Benchmark for C5H8O7P2S2 (C2/c)

Volume. Calculations give 10.37 Å³/atom with r²SCAN+rVV10. Measurements give 10.60 Å³/atom (100 K, diffraction).